First-principles data

compound & symmetry & case & measured & functional & remark & result \\
\hline
tetragonal double perovskite Sr$_2$GaSbO$_6$ & - & V$_\text{O}^{×}$ (4-fold site), 40 atoms/cell & undoped Sr2GaSbO6 (B-site ordered tetragonal double perovskite, I4/m): band gap = 3.83 eV (powder, 300 K, diffuse reflectance) & HSE06@PBE & - & computed largest energy gap near the Fermi level 2.416 eV; computed electronic gap between occupied and empty levels 2.416 eV \\
Sr$_2$HfTiO$_6$ & #87 & - & - & MACE-MPA-0 (machine-learned potential) & - & frequency of the lowest Γ-point optical mode (negative values denote imaginary frequencies) -39.79 cm-1 \\
GeBiSbTe4 & - & atomically thin sheet & - & GGA-PBE & - & ionization potential (IP) 5.1 eV \\
TaGeSi & #8 & - & TaGeSi (phase not stated): band gap = 0 eV (metallic, no gap) & r²SCAN & - & computed E$_g$ 0.0 eV \\
IrCuAl$_4$ & #97 & - & - & PET-MAD-S 1.6 (machine-learned potential) & - & volume per atom 15 Å3/atom \\
rutile vanadium dioxide(100) slab & #136 & 4.6 Å thick film & - & GGA-PBE & doubtful: it includes the strain energy of another functional's geometry & surface energy 0.8 J/m2 \\
ScSbSeTe$_2$ & #160 & - & - & rev-vdW-DF2 & - & computed E$_g$ 0.0 eV \\
InGaAsBi(11$\bar{2}$0) slab & #160 & 11.0 Å thick film & - & GGA-PBE & doubtful: it includes the strain energy of another functional's geometry & surface energy 0.4 J/m2 \\